| Formula | Symmetry | System | lab value | Functional | Remark | Calculated energy band gap [eV] |
|---|---|---|---|---|---|---|
| BeLa₂P₂Te | P6̄m2 | - | - | HSE06@PBE | - | 2.05 |
| MgZnSeTe | R3m | - | - | PBE0@PBE | - | 3.17 |
| Sn₂Si₄CGe₅ | P1 | sheared by +1.5% between the [001] and [010] axes | - | DFT (PBE) | doubtful: it relaxed to a cell whose proportions differ from the given one's by over 8% | 0.00 |
| BaGeF4 | P4/nmm | - | - | HSE06@PBE | - | 5.16 |
| TiWC | P3m1 | - | - | DFT (PBE) | - | 0.00 |
| CaZn5O6 | R3 | - | - | HSE06@PBE | - | 2.95 |
| SnZnSi₂O₆ | C2/c | - | - | PBEsol+D3(BJ) | - | 3.19 |
| sulvanite-type Cu₃TaTe₄ | - | - | - | HSE06 hybrid DFT | - | 1.76 |
| InVTe₄ | P6̄m2 | - | - | vdW-DF-cx | - | 0.00 |
| LaNbO4 | P2/c | - | LaNbO4 (monoclinic fergusonite, C2/c): band gap = 4.35 eV (powder, UV-vis diffuse reflectance) | HSEsol | - | 4.87 |
| Y2VPO8 | I-4m2 | -1% biaxial strain in the (001) plane | - | B3LYP | - | 4.87 |
| Sc₂GaAlO₆ | R3 | - | - | MS2 | - | 4.92 |
| hexagonal Na3Sb | P63/mmc | - | band gap = 1.1 eV (hexagonal, Na3As type, n-type) | GW (G0W0 from PBEsol) | - | 0.99 |
| Ag₂In₂PF | P4mm | P = 10 GPa | - | DFT (PBE) | - | 0.00 |
| SiP | - | sheet, on the lattice of GeP | - | PBE0@PBE | - | 2.99 |
| ScAg₂Mg | Fm3̄m | biaxial ε∥ = -2.4%, (110) plane | - | DFT (PBEsol) | - | 0.00 |
| Li₂FeNi₃O₈ | R3̄m | - | - | optB88-vdW | - | 0.00 |
| CsLiClBr | R3m | at 1 GPa | - | r2SCAN meta-GGA | - | 4.83 |
| BiSb₃Te₆ | R3m | biaxial ε∥ = -3%, (0001) plane | unstrained BiSb3Te6 (alloy, R-3m): band gap = 0.17 eV (FTIR absorption edge) | r²SCAN+rVV10 | - | 0.00 |
| TiGeSi₂O₈ | Immm | biaxial ε∥ = -1%, (100) plane | - | DFT (PBEsol) | - | 1.59 |
| BaSrZr₂O₆ | Fm3̄m | P = 16 GPa | - | HSE06@PBE | - | 5.32 |
| InAlAs₂ | Pmn2₁ | - | - | r2SCAN meta-GGA | - | 1.13 |
| In₂Al₂AsPSb₂ | Pmm2 | uniaxial strain ∥ [100]: -1.5% | - | DFT (PBE) | - | 0.00 |
| Ru₂Pt | P3̄m1 | cell parameters taken from Ru₂Co | - | PW91 | - | 0.00 |